Simulation summary

* MgCd₇O₈ [P3m1]: r2SCAN volume per atom 15.6 Å^3/atom
* KTlO₂ [P6₃/mmc]: r2SCAN volume per atom 15.7 Å^3/atom
* SnS2 [P21/c]: r2SCAN+rVV10 volume per atom 29.7 Å^3/atom
* Sc₂Ge₂O₇ [P2₁/c]: r2SCAN volume per atom 12.4 Å^3/atom
* La₂TeBr₂ [R3̄m]: r2SCAN+rVV10 volume per atom 34.2 Å^3/atom
* orthorhombic SrHfO₃ [Pnma]: r2SCAN+rVV10 volume per atom 13.5 Å^3/atom
* scheelite-type SrWO₄: r2SCAN volume per atom 14.7 Å^3/atom
* LaCuSb₂ [P4/nmm]: r2SCAN volume per atom 25.1 Å^3/atom
* Ni₄Pt₇ [P1̄]: r2SCAN volume per atom 13.9 Å^3/atom
* Sc₂MgRh₅B₂ [P4/mbm]: r2SCAN volume per atom 13.4 Å^3/atom
* ZrCuSi₂ [P4/nmm]: r2SCAN volume per atom 15.5 Å^3/atom
* NiAlO₃ [P1̄]: r2SCAN volume per atom 8.8 Å^3/atom
* Cs₂LiGa₃F₁₂ [R3̄m]: r2SCAN0 volume per atom 14.6 Å^3/atom
* RbNiAsO₄ [R3̄]: r2SCAN+U volume per atom 15.4 Å^3/atom
* BaAg₂SiS₄ [I222]: r2SCAN+rVV10 volume per atom 22.6 Å^3/atom
* α-Sm2S3 [Pnma]: r2SCAN volume per atom 22.9 Å^3/atom
* ScPdSi [Pnma]: r2SCAN volume per atom 16.5 Å^3/atom
* Ag₅Te₃ [I4/mcm]: r2SCAN+rVV10 volume per atom 24.4 Å^3/atom
* RhZn₆ [C2/c]: vdW-DF-cx volume per atom 13.7 Å^3/atom
* ThNiSn [F4̄3m]: r2SCAN volume per atom 23.6 Å^3/atom; vs measured: volume = 23.31 Å³/atom (diffraction)
* Li₄GaSbO₆ [C2]: r2SCAN volume per atom 9.2 Å^3/atom
* YCu₃O₄ [Pm3̄n]: r2SCAN volume per atom 10.9 Å^3/atom
* Y₃Rh₆Ga₅ [Pmmn]: r2SCAN volume per atom 17.0 Å^3/atom
* La₃NS₃ [Pnma]: HSE06 volume per atom 24.2 Å^3/atom
* KFeF₄ [Cmcm]: r2SCAN+U volume per atom 15.3 Å^3/atom; vs measured: KFeF4 (Pmn21): volume = 15.11 Å³/atom (diffraction)
* BSe [R3̄m]: r2SCAN+rVV10 volume per atom 16.3 Å^3/atom
* LiPd₆Te [I4/mmm]: r2SCAN volume per atom 15.3 Å^3/atom
* CsMg₄P₃ [P4/mmm]: HSE06 volume per atom 25.2 Å^3/atom
* PbPdF₄ [I4/mcm]: PBE0 volume per atom 15.9 Å^3/atom
* AuAsO₄ [C2/c]: r2SCAN volume per atom 15.4 Å^3/atom
* KLiSi2O5 [P21]: r2SCAN volume per atom 13.1 Å^3/atom; vs measured: volume = 12.99 Å³/atom (150 K, diffraction)
* Y2AsO [R-3m]: r2SCAN volume per atom 18.9 Å^3/atom